First-principles data

| crystal | space group | functional | bulk modulus [GPa] | experimental value |
|---|---|---|---|---|
| FeTi2O2(PO4)2 | P21/c, monoclinic | r²SCAN+U | 100 | - |
| Ag2CdGeS4 | I-4, tetragonal | DFT (r2SCAN) | 60 | - |
| double perovskite Ca2CoTaO6 | - | r²SCAN+U | 195 | - |
| SrCa2Ag4 | Immm | DFT (r2SCAN) | 40 | - |
| black P | Cmce | r²SCAN+rVV10 | 35 | bulk modulus = 30.4 GPa (black, 298 K, isothermal) |
| Cd2Ge2AsP3 | C2, monoclinic | DFT (r2SCAN) | 70 | - |
| SrMg2Zn3 | P6/mmm, hexagonal | DFT (r2SCAN) | 45 | - |
| spinel MnFe2O4 | - | r²SCAN+U | 172 | bulk modulus = 185 GPa (spinel) |
| famatinite Cu3SbS4 | - | DFT (r2SCAN) | 77 | - |
| KTlO2 | R-3m | r²SCAN+rVV10 | 90 | - |
| K2NiP2 | Cmcm, orthorhombic | DFT (r2SCAN) | 27 | - |
| NaCaBeSi2O6F | P212121 | DFT (r2SCAN) | 102 | - |
| Ba3Sn4Bi | I4/mcm, tetragonal | r²SCAN+rVV10 | 32 | - |
| CaPd2As | Pnma, orthorhombic | DFT (r2SCAN) | 102 | - |
| LaZn3As3 | Pnma, orthorhombic | DFT (r2SCAN) | 70 | - |
| Zr2V3Ni | P63/mmc, hexagonal | DFT (r2SCAN) | 136 | - |
| Al2SiSe | I-42d, tetragonal | DFT (r2SCAN) | 65 | - |
| La4MgMo2O12 | P-1, triclinic | r²SCAN+U | 107 | - |
| La3Pd2In3 | P-62m, hexagonal | DFT (r2SCAN) | 67 | - |
| AlB2-type TaB2 | - | DFT (PBEsol) | 320 | bulk modulus = 336.3 GPa (AlB2-type hexagonal, powder, equation of state from high-pressure X-ray diffraction) |
| La3OsSi2 | Pnma, orthorhombic | DFT (r2SCAN) | 59 | - |
| Mn3Co4Ge | R-3m, rhombohedral | DFT (r2SCAN) | 208 | - |
| Ti4Ga2CN | P-3m1, trigonal | DFT (r2SCAN) | 159 | - |
| Sr2RhO4 | I41/acd, tetragonal | DFT (r2SCAN) | 131 | - |
| Fe3PaO8 | Cm, monoclinic | r²SCAN+U | 168 | - |
| MgZn3Se4 | I-42m | r²SCAN+rVV10 | 63 | - |
| Bi3AsS3 | R3m, rhombohedral | r²SCAN+D4 | 40 | - |
| La2Pd2In | P4/mbm, tetragonal | DFT (r2SCAN) | 75 | bulk modulus = 48 GPa (linear compressibilities under hydrostatic pressure) |
| Sm2AlS | Cmcm, orthorhombic | DFT (r2SCAN) | 70 | - |
| Sc3MgNi4 | R-3m, rhombohedral | DFT (r2SCAN) | 111 | - |
| ScOs3B2 | P6/mmm, hexagonal | DFT (r2SCAN) | 285 | - |
| Y5Se7 | C2/m | r²SCAN+rVV10 | 71 | - |